Simulation summary

Calculations on V2MoAl (P42/mmc) with DFT (r2SCAN) yield a lattice constant a of 4.807 angstrom, a cell length c of 4.924 angstrom, a calculated density of 6.562 g/cc, a mean distance to the closest neighbouring atom of 2.480 angstrom, a shortest Mo–neighbor distance in the first coordination shell of 2.462 angstrom and a d_max from Mo to its first coordination shell of 2.952 angstrom. With DFT (PBEsol), we obtain for Ge1 Pd1 Zr1 (P-6m2) a bulk modulus of 158 GPa. Calculations on Te4 Zr5 (I4/m) ((001) in-plane biaxial strain of -1.5%) with revTPSS yield a N(E) within ~0.2 eV of EF of 0.584 states/eV per atom. With OFR2, we obtain for Co2 Hf4 Ni1 Pt1 (Pm) (at 20 GPa) a N(E) within ~0.2 eV of EF of 0.638 states/eV per atom. Calculations on Al1 Mn2 Pd3 (P4mm) (AFM, alternating (101) planes) with DFT (r2SCAN) yield a net magnetic moment μ of 0.00 μB per atom. Calculations on Ba3SrMg4 (P4/mmm) (+3% uniaxial strain along [001], other dimensions held) with DFT (LDA) yield a calculated band gap of 0.00 eV. Calculations on Al1 Au1 Se2 (R-3m) with B1WC yield an atomic volume of 22.3 Å3/atom. With DFT (LDA), we obtain for O4 Ru1 (C2/c) a calculated lowest direct bandgap of 2.690 eV. With r2SCAN+SOC, we obtain for VTe2 (P63mc) (+2.25% biaxial strain in the (0001) plane) a net magnetic moment μ of 0.44 μB per atom. With DFT (PBEsol), we obtain for Cl1 F3 Pd1 Tl2 (Amm2) a conduction-band effective mass of 1.04 m_e. Measurements on LaAlO3 (Pm-3m) find a volume of 11.11 Å³/atom (diffraction). With DFT (PBEsol), we obtain for cubic perovskite LaAlO₃ an atomic volume of 10.8 Å3/atom. With DFT (r2SCAN), we obtain for Rb2TeO2F4 (I4/m) a conduction-band effective mass of 0.90 m_e. Calculations on Ba2 Co1 La1 O6 (Fm-3m) ((001) in-plane biaxial strain of +2%) with GAM yield a maximum site-projected spin moment of 1.581 Bohr magnetons. Calculations on Ba3 Ga2 Ge2 (Immm) ((001) in-plane biaxial strain of -2.4%) with DFT (r2SCAN) yield an atomic volume of 30.2 Å3/atom. With B3PW91, we obtain for Ba1 Bi4 Ca1 Sr2 Zn2 (Cm) ((001) in-plane biaxial strain of +3%) a calculated lowest direct bandgap of 0.511 eV. With PET-OMat-S (machine-learned potential), we obtain for Ag2 Pd3 Sn1 (Cmmm) (remark: without LO-TO splitting) a highest phonon wavenumber at q = 0 (without LO–TO splitting) of 178 cm-1. With optPBE-vdW, we obtain for V2ClI5 (Amm2) a net magnetic moment μ of 0.50 μB per atom. Calculations on Sc4GaC2Bi (P-6m2) (on the lattice of Sc4GaC2Sb) with DFT (PBEsol) yield a N(E) within ~0.2 eV of EF of 0.372 states/eV per atom, a Voigt–Reuss–Hill shear modulus of 64.84 GPa, an isotropic Young's modulus in the Voigt–Reuss–Hill (VRH) scheme of 161.8 GPa, a c11 of 211.7 GPa, a c12 of 73.42 GPa and a c13 of 50.71 GPa. With DFT (PBEsol), we obtain for Al5 Co2 Ni1 (R-3m) (at 1.5 GPa) a volume strain εV of -1.263 %. Calculations on Cu4 Ge1 Hg2 Se8 Sn1 (Amm2) with hybrid DFT (HSE06) yield a calculated lowest direct bandgap of 0.386 eV. Calculations on Ag1 Cl3 (R-3m) with GFN1-xTB (tight binding) yield a calculated lowest direct bandgap of 1.735 eV. Calculations on Hf2 Rh2 Zn1 (Immm) with LAK yield a N(E) within ~0.2 eV of EF of 0.653 states/eV per atom. Calculations on Ge1 Ir2 Si1 Sr1 (I4mm) with DFT (PBEsol) (remark: without LO-TO splitting) yield a highest phonon wavenumber at q = 0 (without LO–TO splitting) of 370 cm-1. Calculations on Ag2 Ge1 O4 Pb1 (I222) with hybrid DFT (HSE06) yield a calculated lowest direct bandgap of 2.433 eV and a median optical excitation energy of 6.720 eV. With PET-OMAD-S (machine-learned potential), we obtain for tetragonal BaWO₄ (uniaxial strain ε = -2.4% along [001]) an atomic volume of 16.4 Å3/atom. Calculations on Ba1 P2 Ti1 (R-3m) (cell parameters taken from BaHfP₂) with DFT (r2SCAN) yield a N(E) within ~0.2 eV of EF of 0.211 states/eV per atom, an average vF of 4.410 10⁵ m/s, a Voigt–Reuss–Hill shear modulus of 36.33 GPa, an isotropic Young's modulus in the Voigt–Reuss–Hill (VRH) scheme of 89.22 GPa, a c11 of 94.24 GPa and a c12 of 26.91 GPa. With HISS, we obtain for Ta2FeCu (P4/mmm) (on the lattice of Hf2FeCu) a net magnetic moment μ of 0.66 μB per atom. Calculations on Ni6PdCo (P4/mmm) with DFT (PBEsol) yield a calculated density of 9.793 g/cc, a mean distance to the closest neighbouring atom of 2.448 angstrom, a lattice constant a of 5.012 angstrom, a cell length c of 3.494 angstrom and an average distance from the Pd site to its 12 nearest neighbors of 2.525 angstrom. Calculations on Bi1 Ge1 In1 (Cm) (cell parameters taken from InGeSb) with hybrid DFT (HSE06) yield a calculated band gap of 0.00 eV. With hybrid DFT (HSE06), we obtain for Ba4 Cu1 O5 (I4/m) (cell parameters taken from Ca₄CuO₅) a maximum site-projected spin moment of 0.691 Bohr magnetons. Calculations on Cl4 Li2 Mn1 (I-42m) ((001) in-plane biaxial strain of +1.6%) with DFT (PBEsol) yield a maximum site-projected spin moment of 4.331 Bohr magnetons, a magnetocrystalline anisotropy energy (positive for an easy axis) of -0.002 meV per atom, a MAE density (easy axis if positive) of -0.014 MJ/m³, an orbital moment of the most magnetic element of 0.003 Bohr magnetons, an energy difference ΔE with respect to the unstrained lattice of 0.207 meV per atom and an average in-plane stress (σxx + σyy)/2 (tensile > 0) of 0.140 GPa. With MACE-MPA-0 (machine-learned potential), we obtain for Nb1 Zn6 Zr1 (Cmmm) (Cmmm ordering) a transverse wave speed cT in a polycrystalline solid of 3.196 km s⁻¹ and a θD from elastic constants of 420.0 K.